Simulation summary

In3Pt2 in P-3m1, Ta atom occupying an In lattice site (6-fold site), 1/18 substitution / r2SCAN / substitution energy 1.09 eV
Fe2Ni7Pd3 in Cmmm / PBEsol / density of states within about 0.4 eV of the Fermi level 1.087 states/eV per atom / spin polarisation near the Fermi level -60.95 % / highest zone-centre vibration of the computed cell 289.8 cm⁻¹ / largest spin moment on one atom 3.016 μB / energy of mixing from Fe5Ni7 and Pd5Ni7 in the Cmmm structure -37.17 meV/atom
Nb2W2Mo in Fmm2, (110) surface, 7.8 Å film / HISS (remark: doubtful: it includes the strain energy of another functional's geometry) / surface energy 3.55 J/m2
AlHfPt in P31m / r2SCAN / density of states within about 0.4 eV of the Fermi level 0.388 states/eV per atom
Ga3Mg4Pt2, (100) surface slab, film thickness ~14 Å, plane indexed on the ordered lattice / SCAN+rVV10 / density of states within about 0.2 eV of the Fermi level 0.250 states/eV per atom
Ge4SiSn7 in P3m1 / HSE03 / density of states within about 0.4 eV of the Fermi level 0.075 states/eV per atom
GaPd4Sn3Y2 in C222, Pt atom occupying a Pd lattice site (site 2 of 3), 1/12 substitution / r2SCAN / density of states within about 0.4 eV of the Fermi level 0.472 states/eV per atom
Mn3CoSi4 in R3, Ni substituting for Co, 1 in 4 / r2SCAN / substitution energy 0.03 eV
C2Hf3Sb in P6_3/mmc, neutral Hf-site vacancy (3-fold site), 48-atom simulation cell / r2SCAN / density of states within about 0.4 eV of the Fermi level 0.319 states/eV per atom
AgAlAu4Mg2(11-20) surface in R-3m, slab thickness = 9.1 Å / HSE06 / theoretical band gap 0.00 eV
AgBiK2 in Cmcm, Sb atom occupying a Bi lattice site, 1/8 substitution / r2SCAN / theoretical widest gap near the Fermi level 1.187 eV / theoretical gap between filled and empty levels 1.187 eV
Cu3Zn(0001) surface in P6_3/mmc, slab thickness = 8.4 Å / PBEsol / surface energy 1.49 J/m2
CaNiSb2(100) surface in P4/nmm, slab thickness = 6.5 Å / mBEEF / density of states within about 0.2 eV of the Fermi level 0.732 states/eV per atom
strontium metaniobate in C2/m / HSE06 / theoretical band gap 5.16 eV [lab value: SrNb2O6 (P21/c): band gap = 4.18 eV (powder, UV-vis diffuse reflectance absorption edge)]
Ge2MoV2 in P4/mbm / TM / density of states within about 0.4 eV of the Fermi level 0.882 states/eV per atom
Co3Ge6Ni3Zr in P31m, neutral Ni-site vacancy, relative to the pure elements, supercell of 39 atoms / r²SCAN+rVV10 / formation energy 0.88 eV
Au12CrIn3 in P4/mmm / r2SCAN / lattice constant a 4.188 Å / lattice constant c 16.48 Å
CdMg2O4Zn in P4/mmm, neutral Cd-site vacancy, 32-atom simulation cell / r2SCAN (remark: doubtful: the moment doesn't fit the electron count, so bands are partly filled on this k-mesh) / theoretical widest gap near the Fermi level 1.532 eV / theoretical gap between filled and empty levels 0.000 eV
BiSb2ScSe6, neutral Sb-site vacancy (6-fold site) in a sheet, 20-atom simulation cell / LDA (remark: doubtful) / work function 5.73 eV
As6GaIn6Sb in P1, neutral In self-interstitial, 28-atom simulation cell / r2SCAN / largest shift of a host atom 2.482 Å
S4SnTe in Pmn2_1, atomically thin sheet, 4-layer / LDA (remark: doubtful) / ionization potential 5.90 eV
CaLaRh2 in P4/mmm, neutral La vacancy, 32-atom cell / r2SCAN / mean outward shift of the defect site's first shell of neighbours -0.009 Å / largest shift of a host atom 0.295 Å
NbCrP in P-62m, (10-10) surface, 5.5 Å film / HSE06 / magnetic moment 0.58 μB/atom
ZrTiAs2Te2 in Imm2, (100) surface, 7.2 Å film / PBEsol / density of states within about 0.2 eV of the Fermi level 0.493 states/eV per atom
NiCu3Al in R3m / r2SCAN / magnetic moment 0.05 μB/atom
Fe5Ir in P4/mmm / PBEsol / magnetic moment 1.92 μB/atom
BaBi2Sr2 in P-3m1 / RPA@r²SCAN (remark: doubtful: it includes the strain energy of another functional's geometry) / energy of mixing from Sr3Bi2 and Ba3Bi2 in the P-3m1 structure -12.74 meV/atom
Ag2Mg4Sr(001) surface in P4_2/mnm, slab thickness = 4.6 Å / HSE06 (remark: doubtful) / work function 3.41 eV
IrSnY in Pnma, Pd atom occupying an Ir lattice site, 1/8 substitution / PBEsol / density of states within about 0.4 eV of the Fermi level 0.558 states/eV per atom
zinc titanium nitride(010) surface in Pna2_1, slab thickness = 13.0 Å / PBEsol / ionization potential 4.52 eV
Al3As2InSb2 in R3m / LDA / electron effective mass 0.05 m_e
kotulskite (palladium monotelluride) in P6_3/mmc, (10-10) slab, slab thickness = 14.4 Å / HSE06 / work function 4.97 eV